DFT results

HfSi2C3 (P3m1), Al substituting for Si (site 4 of 4), 6.25% Al by HSE12s (remark: doubtful) -> computed widest gap near the Fermi level 1.586 eV, net spin moment of the cell 0.000 μB, largest spin moment on one atom 0.000 μB
hexagonal SrBi2O6 (#193), point defect Li_i (q = 0), 36 atoms/cell by DFT-PBEsol (remark: doubtful) -> computed widest gap near the Fermi level 1.051 eV; vs lab value: undoped SrBi2O6 (PbSb2O6 type, P-31m): band gap = 1.93 eV
orthorhombic MgScCrS4 (#74), point defect Sc_Mg (q = 0), 28 atoms/cell by DFT-HSE06 -> computed widest gap near the Fermi level 1.861 eV, computed gap between filled and empty levels 0.000 eV, net spin moment of the cell 13 μB, largest spin moment on one atom 3.198 μB
AgHg2AlSe4 (I-42m), Zn substituting for Hg, 1 in 8 by evGW0@r²SCAN -> computed widest gap near the Fermi level 0.756 eV, computed gap between filled and empty levels 0.756 eV
orthorhombic magnesium aluminum oxide (#63), point defect C_O (next to 3 Al), substitution level 1/24 by DFT-r2SCAN (remark: doubtful) -> computed widest gap near the Fermi level 2.510 eV
trigonal SrSnTeO6 (#149), point defect Ge_Sn, substitution level 1/6 by r²SCAN+rVV10 -> computed widest gap near the Fermi level 3.530 eV, computed gap between filled and empty levels 3.530 eV
zincblende cadmium selenide, point defect Pt_Cd, substitution level 1/16 by DFT-r2SCAN -> computed widest gap near the Fermi level 0.566 eV, computed gap between filled and empty levels 0.000 eV; vs lab value: undoped CdSe (zincblende, F-43m): band gap = 1.7 eV (300 K)
monoclinic RbLiZnO2 (#12) by DFT-PBEsol -> computed widest gap near the Fermi level 2.233 eV, computed gap between filled and empty levels 2.233 eV
orthorhombic Mg2GaPN4 (#31), point defect Cu_Mg, doped with 12.5% copper by DFT-PBEsol -> computed widest gap near the Fermi level 1.997 eV, computed gap between filled and empty levels 0.126 eV
trigonal Hf2ZrTiS8 (#156) by HSE06+D3(BJ) -> computed widest gap near the Fermi level 1.246 eV, computed gap between filled and empty levels 1.246 eV
triclinic Sb6Se4Te5 (#2), point defect V_Se (q = 0) (6-fold site), 30 atoms/cell by MN12-SX -> computed widest gap near the Fermi level 0.625 eV, computed gap between filled and empty levels 0.625 eV
monoclinic Cu2B2S3Se (#5) by revPBE0 -> computed widest gap near the Fermi level 3.333 eV, computed gap between filled and empty levels 3.333 eV
rhombohedral BiCrF6 (#148), point defect Bi_Cr (q = 0), 32 atoms/cell by DFT-HSE06 -> computed widest gap near the Fermi level 5.065 eV, computed gap between filled and empty levels 5.065 eV, net spin moment of the cell 9 μB, largest spin moment on one atom 2.574 μB
rhombohedral ordered Sn0.4Ge0.6Te (#160), point defect Bi_Ge (site 3 of 3), doped with 8.33% bismuth by rVV10 -> computed widest gap near the Fermi level 0.468 eV, computed gap between filled and empty levels 0.000 eV
orthorhombic germanium difluoride (#19), point defect Cu_Ge, substitution level 1/8 by DSH (remark: doubtful) -> computed widest gap near the Fermi level 6.579 eV
monoclinic Y2Sc3AlN6 (#5) by r²SCAN0 -> computed widest gap near the Fermi level 2.296 eV, computed gap between filled and empty levels 2.296 eV
triclinic Cs2Al2As2O9 (#2), point defect P_As, substitution level 1/8 by DFT-HSE06 -> computed widest gap near the Fermi level 5.905 eV, computed gap between filled and empty levels 5.905 eV
orthorhombic Pb4Sn2S3Se3 (#25) by DFT-HSE06 -> computed widest gap near the Fermi level 0.263 eV, computed gap between filled and empty levels 0.263 eV
Cs2LiPO4 (Cmc21), neutral Li vacancy, 32-atom cell by DFT-PBEsol -> computed widest gap near the Fermi level 4.773 eV, computed gap between filled and empty levels 0.000 eV
β-tungsten disilicide, point defect Sn_Si, doped with 5.56% tin by DFT-HSE06 -> computed widest gap near the Fermi level 0.326 eV, computed gap between filled and empty levels 0.326 eV; vs lab value: WSi2 (hexagonal, P6222): band gap = 0.4 eV (film, thermal gap from intrinsic region above 800 K, metastable phase, sheet resistivity vs temperature)
chalcopyrite cadmium germanium phosphide, point defect Pb_Cd, substitution level 1/10 by DFT-HSE06 -> computed widest gap near the Fermi level 0.791 eV, computed gap between filled and empty levels 0.791 eV; vs lab value: undoped CdGeP2 (chalcopyrite, I-42d): band gap = 1.8 eV (298 K)
triclinic Cs2Li2TiO4 (#2), point defect As_O (site 2 of 4), substitution level 1/16 by r²SCAN+rVV10 -> computed widest gap near the Fermi level 2.263 eV, computed gap between filled and empty levels 0.630 eV
In2Al6AsSb7 (P3m1), P substituting for Sb (site 6 of 7), 1 in 28 by HISS -> computed widest gap near the Fermi level 0.874 eV, computed gap between filled and empty levels 0.874 eV
rhombohedral Sc4Al3N7 (#160), point defect C_N (site 2 of 7), doped with 4.76% carbon by DFT-r2SCAN -> computed widest gap near the Fermi level 0.595 eV, computed gap between filled and empty levels 0.000 eV
titania-II by WC -> computed widest gap near the Fermi level 2.653 eV, computed gap between filled and empty levels 2.653 eV; vs lab value: TiO2 (Pbcn): band gap = 3.18 eV (powder, nanostructure, valence-loss EELS and UV-VIS diffuse reflectance)
rhombohedral Cs3Ag3P2 (#166), point defect H_i (q = 0), 32 atoms/cell by DFT-HSE06 -> computed widest gap near the Fermi level 1.959 eV, computed gap between filled and empty levels 0.000 eV
tetragonal Zn2SnSiAs4 (#121) by DFT-HSE06 -> computed widest gap near the Fermi level 0.773 eV, computed gap between filled and empty levels 0.773 eV
rhombohedral VMoF6 (#148) by DFT (LDA) (remark: doubtful) -> computed widest gap near the Fermi level 0.396 eV
cubic Ba4PbSn3O12 (#229) by DFT-PBEsol -> computed widest gap near the Fermi level 0.478 eV, computed gap between filled and empty levels 0.000 eV
thortveitite-type Sc2Ge2O7 (C2/m), Be substituting for Ge, 1 in 6 by DD-r²SCANH -> computed widest gap near the Fermi level 3.750 eV, computed gap between filled and empty levels 3.052 eV, net spin moment of the cell 2 μB, largest spin moment on one atom 0.521 μB
Sn3Si4Ge7 (Imm2), neutral Si-on-Sn antisite (site 1 of 3), 28-atom cell by r²SCAN0 -> computed widest gap near the Fermi level 1.403 eV, computed gap between filled and empty levels 1.403 eV
rhombohedral ordered Mg0.5Cd0.5Te (#160), point defect In_Mg (site 1 of 2), substitution level 1/8 by DFT-PBEsol -> computed widest gap near the Fermi level 0.737 eV, computed gap between filled and empty levels 0.000 eV